Calculated properties

Crystal, Symmetry, Case, Functional, Result, observed
chalcopyrite CuInS2, I-42d, "Rh substituting for In, 1 in 8", r²SCAN, a 5.526 Å; lattice parameter c 10.86 Å; mean dopant–neighbour distance over the 4 closest atoms 2.313 Å; change in average atomic volume -2.264 %, -
ordered In0.5Al0.5Sb0.5As0.5, #156, -, r²SCAN, a 4.334 Å; lattice parameter c 7.111 Å, -
titanite-type CaGe2O5, #15, "Ni substitutional on Ge (6-fold site), site fraction 1/8", HSE06, a 6.546 Å; unit-cell parameter b 8.755 Å; lattice parameter c 6.908 Å; mean dopant–neighbour distance over the 6 closest atoms 1.873 Å; change in average atomic volume -1.023 %, -
filled skutterudite LaRu4As12, Im-3, "Pt substituting for Ru, 1 in 8", r²SCAN, a 8.560 Å; mean dopant–neighbour distance over the 6 closest atoms 2.511 Å; change in average atomic volume 0.539 %, -
Pd3Te2, #155, -, r²SCAN, a 6.796 Å; lattice parameter c 8.067 Å, -
RbIn5S8, C2/m, -, r²SCAN, "a 19.12 Å; unit-cell parameter b 3.883 Å; lattice parameter c 9.346 Å; ∠(a, c) of the conventional cell 103.1 degrees", "a = 18.953, b = 3.846, c = 9.208 Å (cell quoted from ICSD 40877, on the paper's own axes)"
anti-ReO3 cuprous nitride, -, "Be substitutional on Cu, site fraction 1/24", r²SCAN, a 3.766 Å; mean dopant–neighbour distance over the 2 closest atoms 1.628 Å; change in average atomic volume -1.808 %, -
MgNiAu6, P4/mmm, "Ag substituting for Ni, 1 in 4", PBEsol, a 5.680 Å; lattice parameter c 4.045 Å; mean dopant–neighbour distance over the 12 closest atoms 2.881 Å; change in average atomic volume 1.185 %, -
Cl6Cs2LiRh, #164, -, HSE06, a 7.313 Å; lattice parameter c 6.134 Å, -
Ca4ScTe8Y3, #166, "La substitutional on Y, site fraction 1/6", r²SCAN, a 8.772 Å; lattice parameter c 21.91 Å; mean dopant–neighbour distance over the 6 closest atoms 3.198 Å; change in average atomic volume 1.190 %, -
TiNb3S6, P6322, "P substituting for S, 1 in 24", r²SCAN, a 5.800 Å; lattice parameter c 12.46 Å; mean dopant–neighbour distance over the 4 closest atoms 2.473 Å, -
MoP2, Cmc21, "Ag substituting for Mo, 8.33% Ag", r²SCAN, a 3.165 Å; unit-cell parameter b 11.28 Å; lattice parameter c 5.035 Å; mean dopant–neighbour distance over the 7 closest atoms 2.609 Å; change in average atomic volume 1.546 %, -
gallium(III) phosphide, #166, -, r²SCAN, a 3.839 Å; lattice parameter c 19.10 Å; density 4.115 g cm⁻³; average nearest-neighbour interatomic distance 2.287 Å; shortest interatomic distance 2.198 Å, "GaP (zincblende, F-43m): density 4138 kg/m³, or 4.138 g/cm³ (298 K)"
tantalum tetratelluride, #124, -, r²SCAN, a 6.631 Å; lattice parameter c 6.916 Å, "a = 6.51, c = 6.81 Å (powder X-ray diffraction)"
ordered Cd0.5Hg0.5Se0.5Te0.5, #156, "Cl substitutional on Se (site 1 of 3), site fraction 1/9", r²SCAN, a 4.542 Å; lattice parameter c 21.99 Å; mean dopant–neighbour distance over the 4 closest atoms 2.985 Å; change in average atomic volume 1.554 %, -
gadolinium orthovanadate, #88, "S substitutional on O, site fraction 1/16", PBEsol, a 5.118 Å; lattice parameter c 11.47 Å; mean shortest interatomic distance from the doping site 2.116 Å; change in average atomic volume 4.495 %, -
NaCl-type scandium monosulphide, -, -, r²SCAN, a 5.210 Å, a = 5.165 Å (NaCl type)
Ga2Os, #70, -, r²SCAN, a 4.718 Å; unit-cell parameter b 8.257 Å; lattice parameter c 8.705 Å; density 12.91 g cm⁻³; average nearest-neighbour interatomic distance 2.568 Å; shortest interatomic distance 2.568 Å, -
nickel monosilicide, #12, -, r²SCAN, "a 7.871 Å; unit-cell parameter b 2.968 Å; lattice parameter c 5.655 Å; density 6.022 g cm⁻³; average nearest-neighbour interatomic distance 2.279 Å; ∠(a, c) of the conventional cell 133.6 degrees", NiSi (Pnma): density 5.92 g/cm³
MgV2O4, I41/amd, "Te substituting for V, 1 in 8", r²SCAN, a 5.985 Å; lattice parameter c 8.619 Å; mean dopant–neighbour distance over the 6 closest atoms 2.149 Å; change in average atomic volume 4.878 %, -
Al4C5Zr2, #12, "Se substitutional on C (next to 6 Zr), site fraction 1/15", r²SCAN, a 5.865 Å; unit-cell parameter b 3.386 Å; lattice parameter c 13.97 Å; mean dopant–neighbour distance over the 6 closest atoms 2.594 Å; change in average atomic volume 3.835 %, -
BaIrO5, #2, -, r²SCAN, a 4.834 Å; unit-cell parameter b 5.978 Å; lattice parameter c 6.884 Å; density 7.036 g cm⁻³; average nearest-neighbour interatomic distance 1.968 Å; shortest interatomic distance 1.798 Å, -
AsAu5Mg, #123, -, r²SCAN, a 4.136 Å; lattice parameter c 7.602 Å, -
Te4Ti2Zr, #12, -, r²SCAN, "a 14.74 Å; unit-cell parameter b 3.888 Å; lattice parameter c 7.179 Å; density 6.432 g cm⁻³; average nearest-neighbour interatomic distance 2.803 Å; ∠(a, c) of the conventional cell 119.0 degrees", -
NiAs-type ScTe, P63/mmc, -, r²SCAN, a 4.157 Å; lattice parameter c 6.870 Å, "a = 4.12, c = 6.748 Å (NiAs type, 298 K)"
ordered W0.5Mo0.5Ru3, #164, -, r²SCAN, a 5.464 Å; lattice parameter c 8.667 Å, -
BiCaO4Sb, #12, -, r²SCAN, "a 11.15 Å; unit-cell parameter b 3.539 Å; lattice parameter c 13.07 Å; density 6.142 g cm⁻³; average nearest-neighbour interatomic distance 2.131 Å; ∠(a, c) of the conventional cell 114.3 degrees", -
Br2Cl4Cs2Sn, #139, "Se substitutional on Br, site fraction 1/8", r²SCAN, a 7.648 Å; lattice parameter c 10.35 Å; mean shortest interatomic distance from the doping site 2.582 Å; change in average atomic volume -0.023 %, -
Ru2SnU2, #127, -, r²SCAN, a 7.527 Å; lattice parameter c 3.466 Å, a = 7.482 Å (X-ray diffraction)
Al4Co, #139, -, r²SCAN, a 2.750 Å; lattice parameter c 18.76 Å, -
CsCuS, #63, "P substitutional on S, site fraction 1/12", HSE06, a 5.354 Å; unit-cell parameter b 14.99 Å; lattice parameter c 5.217 Å; mean dopant–neighbour distance over the 2 closest atoms 2.177 Å; change in average atomic volume 0.560 %, -
CoRu5, #164, -, PBEsol, a 2.672 Å; lattice parameter c 25.01 Å, -